DFT results

* monoclinic Al$_2$Se$_3$S$_2$ in Cm, monoclinic: DFT-PBEsol (remark: without LO-TO splitting) highest zone-center phonon frequency 466 cm-1
* tetragonal Ta$_2$Si (ditantalum silicide) in I4/mcm, tetragonal, +2.4% uniaxial strain along [110]: rev-vdW-DF2 density of states within about 0.2 eV of the Fermi level 0.553 states/eV per atom
* Ruddlesden-Popper Sr2SnO4 in I4/mmm, -3% uniaxial strain along [110], other dimensions held: DFT-r2SCAN theoretical band gap 3.81 eV; vs experiment: unstrained Sr2SnO4 (Cmce): optical gap 4.6 eV (roughly, at an unstated temperature, by optical absorption)
* Ba3NiO4 in R-3c, -1% uniaxial strain along [0001]: PBEsol+DMFT largest lasting moment of a d shell in the paramagnet 1.883 μB, largest instantaneous moment of a d shell 1.926 μB